First-principles data

Within LDA, HfNbRuNi [P4mm] (remark: doubtful) is found to have a DOS near EF (about ±0.2 eV) of 0.970 states/eV per atom.

Measurements on unstrained ZrMo2O8 (C2/c) find a volume of 13.00 Å³/atom (diffraction). ZrMo2O8 (zirconium molybdate) [C2/m] (-0.8% [001] uniaxial strain) was studied in r2SCAN+D3(BJ), where its atomic volume equals 14.4 Å³ per atom.